With HSEsol, we obtain for ZnHg5MgTe7 (R3m, rhombohedral) a calculated smallest direct gap of 0.300 eV.
Calculations on ZnRhLa2C (P4/mmm, tetragonal) with vdW-DF2 (remark: without LO-TO splitting) yield a highest zone-center phonon of 609 cm-1.
Calculations on InCdAsS (R3m, rhombohedral) (under uniaxial strain of +0.75% in the [0001] direction) with r2SCAN+D4 yield a calculated band gap of 0.48 eV.
With Stillinger-Weber (force field), we obtain for Zn5HgS4Te2 (R3, rhombohedral) (shear strain of +3% between the [11-20] and [0001] directions) (remark: without LO-TO splitting) a highest zone-center phonon of 432 cm-1.
With DFT (r2SCAN), we obtain for PbSi6C (P3m1, trigonal) a volume of 19.3 Å³/atom.
With hybrid DFT (HSE06), we obtain for MgLuZn (P-62m) a volume of 22.0 Å³/atom.
Calculations on LiLuAg (P-62m) with DFT (r2SCAN) yield a density of 7.670 g/cm³, a mean distance to the nearest neighbour of 2.830 Å, a lattice constant a of 7.205 Å, a lattice constant c of 4.187 Å and a mean distance from Ag to its 3 nearest neighbours of 2.774 Å.
With DFT (LDA), we obtain for HgSbO2F (P2_1/m, monoclinic) a calculated band gap of 1.14 eV.
With GW (G0W0 from r2SCAN), we obtain for Mg2K2Si2O7 (P-31m, trigonal) a calculated band gap of 8.27 eV.
Calculations on CdHgBeSe3 (Imm2, orthorhombic) with BLYP (remark: doubtful: the gap is so narrow that the bands may be inverted) yield a hole mass (harmonic mean over directions) of 0.092 m_e.
Calculations on SnHgCu2Se3Te (Cm, monoclinic) ((010) biaxial strain, ε = -1%) with DFT (r2SCAN) yield a lowest optical phonon at the zone centre (negative if imaginary) of 32.60 cm⁻¹.
Calculations on Hg2Zn2Se3Te (Cm) (+2.4% biaxial strain in the (001) plane, other dimensions held) with hybrid DFT (HSE06) yield a calculated smallest direct gap of 0.598 eV.
With DD-r2SCANH+SOC, we obtain for La2SeF2Cl2 (R-3m, rhombohedral) (under uniaxial strain of +2.4% in the [1-100] direction) a calculated band gap of 4.55 eV.
With DD-r2SCANH, we obtain for InLi5O4 (P2/m, monoclinic) a calculated smallest direct gap of 6.748 eV.
Calculations on CaGaInS4 (P4/nbm) with DFT-PBEsol yield a hole mass (harmonic mean over directions) of 0.758 m_e, a shear modulus (Hill average) of 20.67 GPa, a Young's modulus (Hill average) of 53.02 GPa, an elastic constant C11 of 57.88 GPa and an elastic constant C12 of 31.13 GPa.
With DFT-PBEsol, we obtain for Ag2Sb2O7 (C2/m, monoclinic) a volume of 14.9 Å³/atom.
Calculations on InLaSeS (Pm, monoclinic) (at the lattice parameters of LaAlSeS) with hybrid DFT (HSE06) yield a lowest optical phonon at the zone centre (negative if imaginary) of 58.97 cm⁻¹.
With DFT (r2SCAN), we obtain for SrPbCdO2Br2 (Cm) (remark: doubtful) a hole mass (harmonic mean over directions) of 1.859 m_e.
Calculations on Ga3Cu6SrBa2 (C2/m, monoclinic) with DFT-PBEsol yield a volume of 21.3 Å³/atom.
Calculations on GaCd2LiSe4 (I-4, tetragonal) with DFT (r2SCAN) yield a hole mass (harmonic mean over directions) of 0.394 m_e.
With r2SCAN+rVV10, we obtain for NaCl-type ScP a volume of 18.7 Å³/atom. Experimentally, ScP (Fm-3m) has a volume of 18.74 Å³/atom (diffraction).
Calculations on Cu5S2SeTe2 (R3m, rhombohedral) with optB86b-vdW (remark: doubtful: it includes the strain energy of another functional's geometry) yield a formation energy of -0.11 eV/atom.
With hybrid DFT (HSE06), we obtain for tetragonal SnSrO3 (I4/mcm, tetragonal) a volume of 13.2 Å³/atom. When SnSrO3 (Pnma) is measured, the volume is 13.07 Å³/atom (diffraction).
With SOGGA, we obtain for SrScInSnO6 (R3) (remark: doubtful) a hole mass (harmonic mean over directions) of 3.710 m_e.